| crystal | symmetry | system | expt. | theory | result |
|---|---|---|---|---|---|
| MoGeSi | P21/m | +2% uniaxial strain along [100] | - | PBE | lattice parameter a 6.364 Å; lattice constant b 3.390 Å; c-axis length 8.519 Å; crystallographic density D_x 7.107 g/cm3; mean distance to the closest neighbouring atom 2.562 Å; shortest center-to-vertex distance in the Ge coordination polyhedron 2.530 Å |
| chalcopyrite GaCuSe2 | - | under biaxial strain of +0.8% in the (001) plane | unstrained GaCuSe2 (I-42d): a = 5.596, c = 11.004 Å (298 K, X-ray diffraction); unstrained GaCuSe2 (chalcopyrite, I-42d): density = 5.57 g/cm³ (X-ray density, X-ray diffraction) | PBEsol | lattice parameter a 5.635 Å; c-axis length 11.01 Å; crystallographic density D_x 5.535 g/cm3; mean distance to the closest neighbouring atom 2.408 Å; shortest center-to-vertex distance in the Se coordination polyhedron 2.394 Å; longest Se bond length in the first coordination shell 2.448 Å |
| tetragonal Co2RhTa | P4/mmm | - | - | PBEsol | lattice parameter a 3.704 Å; c-axis length 3.648 Å; crystallographic density D_x 13.33 g/cm3; mean distance to the closest neighbouring atom 2.599 Å |
| rhombohedral CdPbSeTe | R3m | at 6 gigapascals | - | PBE | lattice parameter a 4.228 Å; c-axis length 20.52 Å; crystallographic density D_x 8.249 g/cm3; mean distance to the closest neighbouring atom 2.908 Å; shortest center-to-vertex distance in the Te coordination polyhedron 2.965 Å; longest Te bond length in the first coordination shell 3.135 Å |
| monoclinic ordered Hf0.25Ti0.75Si | P21/m | - | - | r2SCAN | lattice parameter a 5.059 Å; lattice constant b 3.667 Å; c-axis length 13.23 Å; crystallographic density D_x 5.880 g/cm3; mean distance to the closest neighbouring atom 2.501 Å; lattice angle β of the conventional cell 90.44 deg |
| rhombohedral ordered Mg0.5Zn0.5O | R3m | under biaxial strain of +2% in the (0001) plane | - | PBE | lattice parameter a 3.336 Å; c-axis length 15.69 Å; crystallographic density D_x 4.008 g/cm3; mean distance to the closest neighbouring atom 2.003 Å; shortest center-to-vertex distance in the Zn coordination polyhedron 2.007 Å; longest Zn bond length in the first coordination shell 2.032 Å |
| orthorhombic FeB4 | Pnnm | at 5 gigapascals | FeB4 (Pnnm): a = 4.579, b = 5.298, c = 2.999 Å (diffraction, on the paper's own axes) | PBEsol | lattice parameter a 4.446 Å; lattice constant b 5.257 Å; c-axis length 2.973 Å; crystallographic density D_x 4.736 g/cm3; mean distance to the closest neighbouring atom 1.753 Å; shortest center-to-vertex distance in the Fe coordination polyhedron 1.985 Å |
| rhombohedral InScO3 | R3c | at 6 gigapascals | - | PBEsol | lattice parameter a 5.366 Å; c-axis length 14.20 Å; crystallographic density D_x 5.844 g/cm3; mean distance to the closest neighbouring atom 2.053 Å; shortest center-to-vertex distance in the Sc coordination polyhedron 2.039 Å; longest Sc bond length in the first coordination shell 2.169 Å |
| trigonal VBiC2 | P3m1 | - | - | PBE+D3(BJ) | lattice parameter a 3.453 Å; c-axis length 18.10 Å; crystallographic density D_x 7.566 g/cm3; mean distance to the closest neighbouring atom 2.092 Å |
| monoclinic Ga6P2As3Sb | Cm | - | - | PBEsol | lattice parameter a 17.38 Å; lattice constant b 4.005 Å; c-axis length 8.019 Å; crystallographic density D_x 5.054 g/cm3; mean distance to the closest neighbouring atom 2.408 Å; lattice angle β of the conventional cell 103.3 deg |
| rhombohedral ordered Ge0.25Si0.75 | R3m | under biaxial strain of -0.75% in the (0001) plane | - | PBEsol | lattice parameter a 3.851 Å; c-axis length 19.06 Å; crystallographic density D_x 3.193 g/cm3; mean distance to the closest neighbouring atom 2.356 Å; shortest center-to-vertex distance in the Si coordination polyhedron 2.349 Å; longest Si bond length in the first coordination shell 2.399 Å |
| orthorhombic NiIrGeSi | Pmn21 | - | - | PBEsol | lattice parameter a 3.507 Å; lattice constant b 5.297 Å; c-axis length 5.934 Å; crystallographic density D_x 10.59 g/cm3; mean distance to the closest neighbouring atom 2.382 Å; shortest center-to-vertex distance in the Ge coordination polyhedron 2.404 Å |
| Ag3PO4 | C2/c | -2% biaxial strain in the (010) plane | unstrained Ag3PO4 (cubic, P-43n): density = 6.37 g/cm³ (298 K) | PBE | lattice parameter a 10.06 Å; lattice constant b 5.132 Å; c-axis length 9.874 Å; crystallographic density D_x 6.094 g/cm3; mean distance to the closest neighbouring atom 1.819 Å; shortest center-to-vertex distance in the P coordination polyhedron 1.564 Å |
| orthorhombic NbTaSe5 | Amm2 | at 1 gigapascals | - | PBEsol | lattice parameter a 4.942 Å; lattice constant b 5.081 Å; c-axis length 15.13 Å; crystallographic density D_x 5.843 g/cm3; mean distance to the closest neighbouring atom 2.482 Å; shortest center-to-vertex distance in the Se coordination polyhedron 2.448 Å |
| rhombohedral AlGaO3 | R32 | - | - | PBEsol | lattice parameter a 4.888 Å; c-axis length 26.53 Å; crystallographic density D_x 5.253 g/cm3; mean distance to the closest neighbouring atom 1.887 Å; shortest center-to-vertex distance in the Ga coordination polyhedron 1.901 Å; longest Ga bond length in the first coordination shell 2.080 Å |
| orthorhombic GaLiS2 | Pmn21 | - | GaLiS2 (Pna21): density = 2.94 g/cm³ (calculated X-ray density) | PBEsol | lattice parameter a 3.803 Å; lattice constant b 7.951 Å; c-axis length 5.363 Å; crystallographic density D_x 2.883 g/cm3; mean distance to the closest neighbouring atom 2.261 Å |
| monoclinic AlCuCl2Br2 | Cm | under uniaxial strain of -1% in the [010] direction | - | PBE+D3(BJ) | lattice parameter a 12.06 Å; lattice constant b 3.540 Å; c-axis length 6.569 Å; crystallographic density D_x 3.846 g/cm3; mean distance to the closest neighbouring atom 2.400 Å; shortest center-to-vertex distance in the Cl coordination polyhedron 2.274 Å |
| rhombohedral NbTaLiAgO6 | R3 | under uniaxial strain of +1% in the [0001] direction | - | PBE | lattice parameter a 5.417 Å; c-axis length 14.20 Å; crystallographic density D_x 6.691 g/cm3; mean distance to the closest neighbouring atom 1.977 Å; shortest center-to-vertex distance in the Li coordination polyhedron 2.150 Å; longest Li bond length in the first coordination shell 2.329 Å |
| rhombohedral ZnGaInO4 | R3m | under biaxial strain of -0.75% in the (0001) plane | ZnGaInO4 (R-3m): density = 6.1 g/cm³ (single crystal, epitaxial film, X-ray reflectivity) | PBE | lattice parameter a 3.331 Å; c-axis length 26.29 Å; crystallographic density D_x 6.190 g/cm3; mean distance to the closest neighbouring atom 2.005 Å; shortest center-to-vertex distance in the In coordination polyhedron 2.210 Å; longest In bond length in the first coordination shell 2.212 Å |
| monoclinic ordered W0.25Mo0.75 | P2/m | under uniaxial strain of +1.2% in the [001] direction | - | r2SCAN | lattice parameter a 2.726 Å; lattice constant b 4.458 Å; c-axis length 5.297 Å; crystallographic density D_x 12.36 g/cm3; mean distance to the closest neighbouring atom 2.726 Å; shortest center-to-vertex distance in the W coordination polyhedron 2.726 Å |
| VMo2N3 | P-6m2 | +0.8% biaxial strain in the (11-20) plane | - | PBEsol | lattice parameter a 2.811 Å; c-axis length 16.69 Å; crystallographic density D_x 8.339 g/cm3; mean distance to the closest neighbouring atom 2.118 Å; shortest center-to-vertex distance in the Mo coordination polyhedron 2.152 Å; longest Mo bond length in the first coordination shell 2.177 Å |
| orthorhombic ordered Sn0.5Ge0.5 | I212121 | under biaxial strain of -1.6% in the (001) plane | - | PBEsol | lattice parameter a 6.008 Å; lattice constant b 6.012 Å; c-axis length 12.39 Å; crystallographic density D_x 5.680 g/cm3; mean distance to the closest neighbouring atom 2.562 Å; shortest center-to-vertex distance in the Sn coordination polyhedron 2.617 Å |
| hexagonal SnNi2Co3Sr | P63/mmc | - | - | PBE | lattice parameter a 4.922 Å; c-axis length 20.24 Å |
| orthorhombic Sn8AuPd | C222 | - | - | PBE | lattice parameter a 6.635 Å; lattice constant b 11.79 Å; c-axis length 6.551 Å; crystallographic density D_x 8.117 g/cm3; mean distance to the closest neighbouring atom 2.843 Å |